Computed values

1. YSF (space group R$\bar{3}$m): DFT-PBE calculated band-gap energy 3.1 eV
2. cubic CaF$_{2}$, cell parameters taken from CdF$_{2}$: PBE+D3(BJ) calculated band-gap energy 7.3 eV; vs measured: unstrained CaF2 (Fm-3m): band gap 12.0 eV
3. Pd2ZrSi2 (space group I4/mmm): DFT-PBEsol calculated band-gap energy 0.0 eV
4. ordered Ge$_{0.75}$Si$_{0.25}$ (space group P$\bar{4}$m2): PBE0 calculated band-gap energy 1.5 eV
5. rock-salt NbC (space group Fm-3m), at 5 GPa: DFT-PBE calculated band-gap energy 0.0 eV; vs measured: NbC (Fm-3m) at ambient pressure: band gap 0 eV (a metal, no gap)
6. CsCl-type RuGa, at 3 gigapascals: DFT-r2SCAN calculated band-gap energy 0.0 eV
7. MgCN2 (space group R-3m), +1.2% biaxial strain in the (0001) plane: BLYP calculated band-gap energy 3.9 eV
8. CaMg$_{2}$Sb$_{2}$ (space group P$\bar{3}$m1), -1% (0001) biaxial strain: DFT-PBEsol calculated band-gap energy 0.8 eV